Simulation summary

CuRuY [Imma, No. 74] by r2SCAN -> volume 17.0 Å³/atom
CuHgMn2O6 [P-1] by r²SCAN+U -> volume 10.8 Å³/atom
ThGe2 [Cmcm, No. 63], no spin by r2SCAN -> volume 23.6 Å³/atom
ZnHg2Se3 [Cc, No. 9] by HSE06 -> volume 27.1 Å³/atom
Ag2SrGeS4 [I-42m, No. 121] by r2SCAN -> volume 22.5 Å³/atom
InCu4Ca [F-43m, No. 216] by r2SCAN -> volume 15.5 Å³/atom
TiP2O7 [P21, No. 4] by r²SCAN+U -> volume 13.1 Å³/atom
Co3Si [P63/mmc, No. 194] by LDA -> volume 9.8 Å³/atom
SnAgCa [Pnma, No. 62] by r2SCAN -> volume 24.6 Å³/atom
Cu2NdSi2 [I4/mmm, No. 139] by r2SCAN -> volume 16.4 Å³/atom
Sb3AsS6 [Pmn21, No. 31] by r²SCAN+rVV10 -> volume 24.1 Å³/atom
NbCa2O4 [Pbam, No. 55] by r2SCAN -> volume 12.8 Å³/atom
AlAgGeSe4 [I-4, No. 82] by r²SCAN+rVV10 -> volume 24.8 Å³/atom
Sc3Se2S2 [C2/m, No. 12] by r²SCAN+rVV10 -> volume 21.4 Å³/atom
Sc2AgAl [Fm-3m] by r2SCAN -> volume 20.0 Å³/atom
In8NiMg2 [P4/mmm, No. 123] by r2SCAN -> volume 22.8 Å³/atom
InNi3H [Pm-3m, No. 221] by r2SCAN -> volume 10.4 Å³/atom
wurtzite MgTe by r2SCAN -> volume 33.8 Å³/atom; vs measured: volume 33.00 Å³/atom (diffraction)
Sc6AsS5 [C2/m, No. 12] by r2SCAN -> volume 18.1 Å³/atom
TiTa3B4 [Cm] by r2SCAN -> volume 11.1 Å³/atom
MoV5 [P-3m1, No. 164] by r2SCAN -> volume 13.8 Å³/atom
Pb3CuCa5 [P63/mcm, No. 193] by PBEsol -> volume 28.6 Å³/atom
Mg2Ge3O8 [C2/m, No. 12] by HSE06 -> volume 10.3 Å³/atom
ZnLa3N [Pnma, No. 62] by r²SCAN+rVV10 -> volume 25.5 Å³/atom